Crystal  Space group  Case  Theory  Remark  Result  experiment
silicon carbide  I212121  -  DFT-r2SCAN  -  bulk modulus K 190 GPa  SiC (β, F-43m): bulk modulus 220 GPa
Pb2ZnSnTe4  R3m  -  PET-MAD-S 1.6 (machine-learned potential)  -  enthalpy of formation -0.38 eV per atom  -
K2CsI2Br  Immm  -  PET-OMat-S (machine-learned potential)  -  enthalpy of formation -1.69 eV per atom  -
Sc3Si  Pm-3m  -  mBEEF  -  average volume per atom 20.1 Å³/atom  -
ordered Fe2Sb0.5As0.5  Imma  -  DFT-PBEsol  -  net spin moment 1.36 μB/atom  -
ZnHfO3  R-3  -  SevenNet-l3i5 (machine-learned potential)  -  average volume per atom 11.9 Å³/atom  -
1T-NbSe2  P-3m1  -  r2SCAN+D3(BJ)  -  average volume per atom 21.8 Å³/atom  NbSe2 (P-6m2): volume 21.56 Å³/atom (diffraction)
W2MoNi  P4/mmm  -  TM  -  average volume per atom 14.5 Å³/atom  -
bismuth selenobromide  R3m  -  rev-vdW-DF2  -  average volume per atom 32.1 Å³/atom  -
LiZnPSe4  I-4  -  DFT-PBEsol  -  Debye temperature (elastic) 194.1 K  -
nickel tungstate  P2/c  (001)-plane biaxial strain: -2%  TASK  not the ground state  maximum local spin moment 1.695 μB  NiWO4 (P2/c): ordered moment 2.25 μB (for Ni, by neutron diffraction, on a single crystal)
Pd7Cd  Fm-3m  +2.4% uniaxial strain parallel to [110]  DFT-r2SCAN  without LO-TO splitting  highest phonon wavenumber at q = 0 (without LO–TO splitting) 218 cm^-1  -
ScAg3As2O8  C2/m  -  DFT-HSE06  -  frequency of the lowest Γ-point optical mode (negative values denote imaginary frequencies) 15.35 cm^-1  -
KNa2CaH5  Immm  -  DFT-r2SCAN  -  frequency of the lowest Γ-point optical mode (negative values denote imaginary frequencies) -123.8 cm^-1; mean electronic dielectric constant ε∞ 2.814; orientationally averaged refractive index in the long-wavelength limit 1.678  -
MgScCu4  F-43m  +2% uniaxial strain parallel to [111]  SevenNet-l3i5 (machine-learned potential)  -  frequency of the lowest Γ-point optical mode (negative values denote imaginary frequencies) 88.57 cm^-1  -
CsRbNaAlH6  F-43m  (001)-plane biaxial strain: -1%  DFT-PBEsol  -  strain energy 0.471 meV/atom; average in-plane stress (tensile positive) -0.527 GPa  -
CaPdZnGa  R3m  -  DFT-PBEsol  -  electron-phonon resistivity at 300 K 32.0 μΩ·cm  -
InGa3P2As2  Cm  -  DFT-PBEsol  without LO-TO splitting  highest phonon wavenumber at q = 0 (without LO–TO splitting) 354 cm^-1  -
spinel MgV2O4  Fd-3m  (001) plane strained biaxially by +3%, remaining dimensions unchanged  DFT-r2SCAN  not the ground state  average nearest-neighbour interatomic distance 2.021 angstrom; distance from magnesium to the closest atom in its first coordination shell 2.014 angstrom; maximum first-shell bond length around magnesium 2.014 angstrom  -
ZrAuZn4  P6/mmm  (11-20)-plane biaxial strain: -0.8%  DFT-HSE06  -  average volume per atom 16.1 Å³/atom  -
BaIn4Bi2  C2/m  -  DFT-PBEsol  without LO-TO splitting  highest phonon wavenumber at q = 0 (without LO–TO splitting) 127 cm^-1  -
CdZn5STe4Se  Cm  -  DFT-PBEsol  -  enthalpy of formation -0.46 eV per atom  -
phosphorus trifluoride  Ama2  -  B3PW91  -  calculated band-gap energy 7.70 eV  -
O1-NiO2  P-3m1  -0.8% uniaxial strain along [1-100]  rVV10  doubtful: it relaxed to a cell whose proportions differ from the given one's by over 8%; without LO-TO splitting  highest phonon wavenumber at q = 0 (without LO–TO splitting) 616 cm^-1  -
GaAlO3  Cm  -  HSE06+BSE  -  Eb^exc of the direct-exciton ground state 0.798 eV; index of refraction at 589 nm (excitons included) 1.711  -
Nb3MoRu2  Cmmm  -  DFT-HSE06  doubtful: it includes the strain energy of another functional's geometry  enthalpy of formation -0.38 eV per atom  -
Mg2Si2As3P  C2  -  DFT-PBEsol  -  bulk modulus K 66 GPa  -
CoNi2Ga  P4/mmm  -  LAK  -  density of states N(E) averaged over approximately EF ± 0.2 eV 0.562 states/eV per atom; average electron speed at the Fermi level 3.322 10⁵ m/s; spin polarization ratio near the Fermi energy -37.66 %; maximum local spin moment 1.893 μB  -
Pd2P4S5O7  P1  -  DFT-PBEsol  doubtful: the cell and its end members may not have kept one structure  alloy formation enthalpy from the Pmna parent compounds PdP2O6 and PdP2S6 -4.719 meV/atom  -
PtHg2Zn3  P4/mmm  -  SG4  -  density of states N(E) averaged over approximately EF ± 0.2 eV 0.283 states/eV per atom  -
LiLa2AuO2Se2  P-4m2  (001)-plane biaxial strain: +0.8%  r2SCAN+D3(BJ)-ATM  without LO-TO splitting  highest phonon wavenumber at q = 0 (without LO–TO splitting) 437 cm^-1  -
SnCGeSi5  Pmm2  shear strain of +2.25% between the [001] and [010] directions  PET-MAD-S 1.6 (machine-learned potential)  -  strain energy 2.082 meV/atom; shear stress τ 1.589 GPa  -